DFT results

formula, space group, case, functional, result, experimental value
orthorhombic La3TaO7, Cmmm, -, DFT-PBE, lattice constant a 7.737 Å; lattice constant b 11.16 Å; lattice constant c 3.967 Å; density 6.876 g/cm³; mean distance to the nearest neighbour 2.174 Å; shortest distance from Ta to its first shell of neighbours 1.984 Å, -
cubic TaC, -, -, rSCAN, volume 11.1 Å³ per atom, volume = 11.04 Å³/atom (diffraction)
cubic Zr3Ag, Pm-3m, -, DFT-r2SCAN, density of states within about 0.2 eV of the Fermi level 1.332 states/eV per atom; mean Fermi velocity 2.698 10⁵ m/s, -
WMo4, Fmmm, +3.6% shear strain between [001] and [010], PET-OMAD-S (machine-learned potential), energy relative to the unstrained cell 7.560 meV/atom; shear stress 4.394 GPa, -